Computed values

compound & symmetry & theory & result & observed \\
\hline
tetragonal NiCu$_2$Zn & P4/mmm, #123 & DFT-PBEsol & unit-cell parameter a 3.542 Å; lattice parameter c 3.646 Å; calculated density 9.116 g cm⁻³; nearest-neighbor distance averaged over all atoms 2.505 Å; min. Zn–1NN distance 2.505 Å; d$_{max}$ from Zn to its first coordination shell 2.542 Å & a = 3.635, c = 3.635 Å (diffraction) \\
Hf2ZrNbO8 & P-4m2 & DFT-r2SCAN & unit-cell parameter a 3.568 Å; lattice parameter c 10.30 Å; calculated density 8.470 g cm⁻³; nearest-neighbor distance averaged over all atoms 2.053 Å; min. Zr–1NN distance 2.066 Å; d$_{max}$ from Zr to its first coordination shell 2.066 Å & - \\